As measured, undoped CdHgC4N4S4 (I-4) has a band gap of 3.27 eV. At the HSE06 level, phosphorus on the sulfur site (PS) in CdHgC4N4S4 [I-4, tetragonal] (P doping level: 12.5%) (remark: doubtful) shows a calculated widest band gap in the vicinity of the Fermi level of 1.819 eV.
At the HSE06 level, a neutral selenium antisite on the sulfur site (SeS) (site 2 of 2) in W2SSe3 [P3m1, trigonal] (cell size N_atoms = 48) shows a calculated widest band gap in the vicinity of the Fermi level of 1.167 eV and a calculated energy gap between occupied and unoccupied states of 1.167 eV.
According to HSE06, a neutral Se vacancy (next to 3 K, 1 Sr and 2 Th) in K2SrThSe4 [P2/m] (32-atom cell) has a calculated widest band gap in the vicinity of the Fermi level of 2.140 eV and a calculated energy gap between occupied and unoccupied states of 0.587 eV.
According to HSE12, a neutral chlorine vacancy defect (VCl) (site 1 of 2) in BaZnCl4 [Pbcn, orthorhombic] (cell size N_atoms = 24) has a calculated widest band gap in the vicinity of the Fermi level of 3.201 eV, a calculated energy gap between occupied and unoccupied states of 1.909 eV, a total magnetization of the cell of 1 Bohr magnetons and a largest atomic spin magnetic moment of 0.226 Bohr magnetons.
According to r2SCAN0, Rh substituting for Si in MgCu2SiSe4 [Pmn21] (1 in 4) (remark: doubtful) has a calculated widest band gap in the vicinity of the Fermi level of 1.466 eV.
At the TPSSh level, a neutral aluminum vacancy defect (VAl) (site 1 of 8) in Al8PAs5Sb2 [Cm, monoclinic] (cell size N_atoms = 32) shows a calculated widest band gap in the vicinity of the Fermi level of 0.783 eV, a calculated energy gap between occupied and unoccupied states of 0.000 eV and a largest atomic spin magnetic moment of 0.107 Bohr magnetons.
At the HISS level, TiTcPtAl [F-43m, cubic] shows a calculated widest band gap in the vicinity of the Fermi level of 0.916 eV and a calculated energy gap between occupied and unoccupied states of 0.916 eV.
At the HSE06 level, As substituting for Te (next to 2 Ba and 2 La) in BaLa2Te4 [Cmcm] (1 in 16) shows a calculated widest band gap in the vicinity of the Fermi level of 0.878 eV, a calculated energy gap between occupied and unoccupied states of 0.878 eV, a total magnetization of the cell of 1 Bohr magnetons and a largest atomic spin magnetic moment of 0.576 Bohr magnetons.